Computed values

(100) In₅P₃Sb₂ surface in No. 119, 8.7 Å film / GGA-PBEsol / E_vac − E_CBM 4.07 eV
FeB-type titanium monosilicide, Ge_Si center, 12.5% Ge / GGA-PBEsol / density of states within about 0.4 eV of the Fermi energy 0.403 states/eV per atom
(010) MgBe₃O₄ surface in No. 8, 7.1 Å film / PBE0@PBE / ionisation energy 7.58 eV
MnZn₄Se₅ in No. 8, In_Zn center (site 1 of 4), 1 in 12 / r²SCAN (remark: doubtful: the moment doesn't fit the electron count, so bands are partly filled on this k-mesh) / calculated largest spacing between adjacent energy levels near the Fermi level 0.490 eV / calculated occupied-unoccupied gap 0.000 eV
ZnGa2S4 in I-42m, (101) surface, 18.6 Å film / GGA-PBEsol / surface energy γ 0.62 J m-2
Y6Tl2SiC in Fm-3m / GGA-PBE / calculated energy band gap 0.00 eV
B2 caesium bromide / GGA-PBEsol / Voigt–Reuss–Hill shear modulus 9.52 GPa / Hill Young's modulus EH 23.79 GPa / C11 31.20 GPa / C12 8.15 GPa / C44 8.38 GPa / VRH Poisson's ratio 0.249 [observed: shear modulus 8.6 GPa, Young's modulus 22 GPa, C11 30.97 GPa (single crystal, 295 K), C12 8.4 GPa (CsCl type, single crystal, 298 K), C44 7.6 GPa (single crystal, 298 K, adiabatic), Poisson's ratio 0.27 (isotropic value compiled from measured elastic data)]
(001) rock salt calcium monoselenide surface, 5.9 Å film / LDA / ionisation energy 5.21 eV
Ga₂TeSe in No. 8 / LDA / density of states within about 0.2 eV of the Fermi energy 0.022 states/eV per atom
Hf₂ZrTiN₄ in No. 10 / GGA-PBEsol / density of states within about 0.4 eV of the Fermi energy 0.378 states/eV per atom
MnNiAl₂ in No. 123 / SevenNet-l3i5 (machine-learned potential) / ΔEf -0.50 eV/atom
HfPtS₄ in No. 10, atomically thin sheet, 2 layers / GGA-PBEsol / E_vac − E_CBM 5.20 eV
WHfSe₂Te₂ in No. 187, Bi_Te center, 1 in 8 / LDA (remark: doubtful: the cells may differ in a second way, such as a distortion that only some of them made, so their differences needn't come from the stated change) / density of states within about 0.4 eV of the Fermi energy 0.461 states/eV per atom
FeTeS in Pmn21, (100) surface, 3.6 Å film / AM05 (remark: doubtful) / electron work function 4.82 eV
Hf₂Zr₃N₅ in No. 166, O_N center (site 3 of 3), 6.67% O / GGA-PBEsol / a 3.200 angstrom / c 39.38 angstrom / average nearest-neighbor distance at the 6-coordinate dopant site 2.336 angstrom / volume change per atom 0.064 %
(112̄0) CdZn₃O₄ surface in No. 156, 4.9 Å film / GGA-PBEsol / average nearest-neighbor distance ⟨dNN⟩ 1.922 angstrom / extent of the slab's atomic coordinates along the surface normal 3.693 angstrom / separation of the closest pair of atoms 1.855 angstrom